ZrSiO4 in P4/mmm, no. 123 by DFT (PBE) (remark: doubtful: it includes the strain energy of another functional's geometry) → formation enthalpy -2.27 eV atom⁻¹; vs lab value: ZrSiO4 (I41/amd): formation enthalpy = -2035 kJ/mol, or -3.516 eV/atom (powder, 298 K, oxide melt solution calorimetry)
ordered In0.25Ga0.75S in P3m1, no. 156 by PET-OMat-S (machine-learned potential) (remark: doubtful: it includes the strain energy of another functional's geometry) → formation enthalpy -0.58 eV atom⁻¹
VTaNbC3 in P3m1 by DFT (PBEsol) → formation enthalpy -0.58 eV atom⁻¹
NbScO4 in I-4m2, no. 119 by r2SCAN+rVV10 (remark: doubtful: it includes the strain energy of another functional's geometry) → formation enthalpy -3.40 eV atom⁻¹
AlTiGd2O6 in P4/mmm, no. 123 by DFT (PBEsol) → formation enthalpy -3.26 eV atom⁻¹
Co2NiSe4 in Fd-3m, no. 227 by r2SCAN meta-GGA → formation enthalpy -0.38 eV atom⁻¹
InCu2Au2Sb in I4mm, no. 107 by MACE-MPA-0 (machine-learned potential) → formation enthalpy -0.06 eV atom⁻¹
CsLiMoS4 in F-43m by DFT (PBEsol) → formation enthalpy -0.78 eV atom⁻¹
Ni2CoFe5B8 in Pm, no. 6 by MACE-MPA-0 (machine-learned potential) → formation enthalpy -0.33 eV atom⁻¹
MnOs2Ba3O9 in P3m1, no. 156 by PBE+U → formation enthalpy -2.36 eV atom⁻¹
NiFe4 in C2/m, no. 12 by DFT (PBEsol) (remark: doubtful: it includes the strain energy of another functional's geometry) → formation enthalpy 0.10 eV atom⁻¹
SnWTe4, 2D form by MACE-MPA-0 (machine-learned potential) → formation enthalpy 0.00 eV atom⁻¹
CsTi2CP in P4mm by DFT (PBEsol) → formation enthalpy -0.43 eV atom⁻¹
AgGaSn in I4mm by DFT (PBEsol) → formation enthalpy 0.03 eV atom⁻¹
ordered Ge0.5Si0.5O2 in P63mc, no. 186 by r2SCAN meta-GGA → formation enthalpy -2.30 eV atom⁻¹
Ni7CoSi4 in P-3m1, no. 164 by DFT (PBE) → formation enthalpy -0.49 eV atom⁻¹
RbCs2I3 in I4/mmm, no. 139 by PBE+D3(BJ) → formation enthalpy -1.79 eV atom⁻¹
AuIn2Sn2Sb in R3m by DFT (PBEsol) → formation enthalpy -0.05 eV atom⁻¹
V2Nb3N5 in I4/mmm, no. 139 by PET-OMat-S (machine-learned potential) → formation enthalpy -0.95 eV atom⁻¹
AlGaSc2N4 in R3m, no. 160 by DFT-LDA → formation enthalpy -1.65 eV atom⁻¹
Fe2PtCo9 in P4/mmm by MACE-MPA-0 (machine-learned potential) → formation enthalpy 0.01 eV atom⁻¹
YLuO3 in P3m1, no. 156 by DFT (PBE) → formation enthalpy -3.49 eV atom⁻¹
Au4Fe6K in Fddd, no. 70 by DFT (PBE) → formation enthalpy 0.29 eV atom⁻¹
Sc2Ge3Te6 in R3m, no. 160 by rev-vdW-DF2 → formation enthalpy -0.59 eV atom⁻¹